Computed values

* MnFeCl4 (manganese iron chloride), freestanding sheet: DFT (PBEsol) DOS at E_F 0.923 states/eV per atom, spin polarisation in the vicinity of the Fermi level -100 %, maximum local spin moment 4.288 μB
* In2TaNbP4Cl4, freestanding sheet: HSE06@PBE calculated lowest direct bandgap 0.740 eV
* FeVO4 (space group Cmcm): r2SCAN meta-GGA maximum local spin moment 4.120 μB; vs observed: FeVO4 (P-1): ordered moment 4.51 μB (for Fe, the largest of three sites, along the ellipse's major axis, at 2 K, by neutron diffraction)
* EuPd2Si2 (europium palladium silicide) (space group I4/mmm): SevenNet-0 (machine-learned potential) formation energy per atom -0.84 eV per atom
* Mg6AuCu intermetallic (space group P4/mmm): EAM (force field) mean atomic volume 20.2 A^3/atom
* Ca4P2O (space group I4/mmm), +2.25% biaxial strain in the (110) plane, other dimensions held: PET-OMAD-S (machine-learned potential) elastic strain energy 9.723 meV per atom, average of the two in-plane principal stresses (tension taken as positive) 3.109 GPa
* Nb4CN3 (space group P-3m1), biaxially strained by -0.8% in the (11-20) plane: DFT (PBEsol) calculated E_gap 0.00 eV
* MnZnSe2 (manganese zinc selenide) (space group P3m1), biaxially strained by -2.4% in the (11-20) plane: r2SCAN meta-GGA magnetic moment per atom 1.25 μB/atom
* BaMnSb2 (barium manganese antimonide) (space group I4/mmm), at 4 GPa: HSE06 hybrid DFT maximum local spin moment 4.279 μB; vs observed: BaMnSb2 (I4/mmm): ordered moment 3.95 μB (for Mn, at 4 K, by neutron diffraction, on a single crystal)
* Ni2HgSi (nickel mercury silicide) (space group P4/mmm), at 8 GPa: DFT (PBE) volume change -5.038 %
* InGaAl2P4 (indium gallium aluminum phosphide) (space group Cm): SCAN formation energy per atom -0.57 eV per atom
* KSnP (potassium tin phosphide) (space group P63mc): PET-OMAD-S+D3(BJ) (machine-learned potential) (remark: without LO-TO splitting) ω_max(Γ) 314 cm^-1
* TiPb3O6 (titanium lead oxide) (space group P4/mmm): DFT-LDA mean atomic volume 13.0 A^3/atom
* TaNbN2 (tantalum niobium nitride) (space group C2/m), uniaxially strained by -1.6% along [100]: r2SCAN meta-GGA mean atomic volume 10.8 A^3/atom
* CoAl4 intermetallic (space group I4/m), uniaxial ε_[001] = +1.6%, ε_⊥ = 0: DFT-LDA DOS near E_F (about ±0.2 eV) 0.483 states/eV per atom
* B1 PbSe, biaxially strained by +1.6% in the (001) plane: r2SCAN meta-GGA mean atomic volume 30.3 A^3/atom; vs observed: unstrained PbSe (Fm-3m): volume 28.45 Å³/atom (120 K, diffraction)
* Sr2HfRuO6 (strontium hafnium ruthenium oxide) (space group I4/m): DFT-LDA magnetic moment per atom 0.20 μB/atom
* NbRu3Al2 intermetallic (space group P-3m1): DFT (PBE) mean atomic volume 14.4 A^3/atom
* beta-Ge3N4, P63 before optimization: DFT (PBEsol) (remark: doubtful: it includes the strain energy of another functional's geometry) total energy with respect to the P63/m structure 0.03 meV per atom
* Mn2SnMoO7 (space group Cm), +1% biaxial strain in the (001) plane: MACE-MPA-0 (machine-learned potential) (remark: doubtful: it relaxed to a cell whose proportions differ from the given one's by over 8%) mean atomic volume 15.0 A^3/atom
* CdHgTe2 (cadmium mercury telluride) (space group P3m1): DFT (PBE) softest optical mode frequency at q = 0 (negative if unstable) 21.56 cm^-1
* MgSn2ZnO4 (magnesium tin zinc oxide) (space group Pmmm): MACE-MPA-0 (machine-learned potential) mean atomic volume 13.7 A^3/atom
* AgAuCd2Bi2 intermetallic (space group R3m), biaxially strained by +0.5% in the (0001) plane: DFT (PBE) out-of-plane strain ε_⊥ for the (0001) orientation -0.655 %
* MnFeGa intermetallic (space group P63/mmc): MACE-MPA-0 (machine-learned potential) elastic stiffness c44 40.06 GPa